Simulation summary

[r²SCAN] In2PAs [P-4m2]: elastic stiffness c33 = 90.00 GPa, elastic stiffness c44 = 41.75 GPa, Poisson's ratio from the Hill-averaged bulk and shear moduli = 0.286, empirical-model Hv = 4.757 GPa, longitudinal wave velocity of the polycrystalline aggregate = 4.518 km/s, transverse wave speed c_T in a polycrystalline solid = 2.475 km/s
[rev-vdW-DF2] trigonal Se [P3221]: elastic stiffness c33 = 89.71 GPa, elastic stiffness c44 = 30.75 GPa, Poisson's ratio from the Hill-averaged bulk and shear moduli = 0.232; vs expt.: C33 = 74.1 GPa, C44 = 18.3 GPa (single crystal), Poisson's ratio = 0.27 (trigonal, isotropic value calculated from elastic data)
[r2SCAN+rVV10] GaInN3Y [P3m1]: elastic stiffness c33 = 370.2 GPa, elastic stiffness c44 = 84.46 GPa, Poisson's ratio from the Hill-averaged bulk and shear moduli = 0.330, longitudinal wave velocity of the polycrystalline aggregate = 6.325 km/s, transverse wave speed c_T in a polycrystalline solid = 3.187 km/s, Θ_D (elastic) = 463.3 K
[DFT-LDA] GaAlP2 [R3m]: elastic stiffness c33 = 178.8 GPa, elastic stiffness c44 = 46.29 GPa, Poisson's ratio from the Hill-averaged bulk and shear moduli = 0.254, empirical-model Hv = 7.930 GPa, longitudinal wave velocity of the polycrystalline aggregate = 6.932 km/s, transverse wave speed c_T in a polycrystalline solid = 3.980 km/s
[r²SCAN] ordered Cd0.5Zn0.5Se [P-4m2]: elastic stiffness c33 = 78.31 GPa, elastic stiffness c44 = 29.01 GPa, Poisson's ratio from the Hill-averaged bulk and shear moduli = 0.337, longitudinal wave velocity of the polycrystalline aggregate = 3.978 km/s, transverse wave speed c_T in a polycrystalline solid = 1.972 km/s, Θ_D (elastic) = 223.7 K
[GGA-PBE] trigonal Te [P3121]: elastic stiffness c33 = 64.70 GPa, elastic stiffness c44 = 29.83 GPa, Poisson's ratio from the Hill-averaged bulk and shear moduli = 0.211, longitudinal wave velocity of the polycrystalline aggregate = 2.596 km/s, transverse wave speed c_T in a polycrystalline solid = 1.570 km/s, Θ_D (elastic) = 158.4 K; vs expt.: C33 = 71.7 GPa (trigonal, single crystal, 298 K), C44 = 31.3 GPa (single crystal, 295 K, sound velocity), Poisson's ratio = 0.33 (hexagonal), longitudinal speed of sound = 2610 m/s, or 2.61 km/s, transverse speed of sound = 1.41 km/s (polycrystal, 98% dense, ultrasonic pulse-echo), Debye temperature = 153 K (trigonal)
[r²SCAN] CaCd2Sb2 [P-3m1]: elastic stiffness c33 = 72.27 GPa, elastic stiffness c44 = 16.00 GPa, Poisson's ratio from the Hill-averaged bulk and shear moduli = 0.289, longitudinal wave velocity of the polycrystalline aggregate = 3.566 km/s, transverse wave speed c_T in a polycrystalline solid = 1.942 km/s, Θ_D (elastic) = 209.9 K
[PBE+D3(BJ)] Zr2SSe3 [P3m1], on the lattice of Sn2SSe3: elastic stiffness c33 = 38.93 GPa, elastic stiffness c44 = 12.69 GPa
[DFT-LDA] ordered CsBr0.5I0.5 [P4/mmm]: elastic stiffness c33 = 40.10 GPa, elastic stiffness c44 = 13.59 GPa
[rev-vdW-DF2] SSeZr [P3m1]: elastic stiffness c33 = 39.98 GPa, elastic stiffness c44 = 11.22 GPa
[GGA-PBEsol] AlC2Hf3 MAX phase: elastic stiffness c33 = 293.5 GPa, elastic stiffness c44 = 121.0 GPa, Poisson's ratio from the Hill-averaged bulk and shear moduli = 0.192, longitudinal wave velocity of the polycrystalline aggregate = 5.545 km/s, transverse wave speed c_T in a polycrystalline solid = 3.424 km/s, Θ_D (elastic) = 456.2 K
[GGA-PBE] KS2Y [R-3m], in the unit cell of KBiS2: elastic stiffness c33 = 57.39 GPa, elastic stiffness c44 = 18.61 GPa, Poisson's ratio from the Hill-averaged bulk and shear moduli = 0.208, longitudinal wave velocity of the polycrystalline aggregate = 4.727 km/s, transverse wave speed c_T in a polycrystalline solid = 2.870 km/s, Θ_D (elastic) = 311.4 K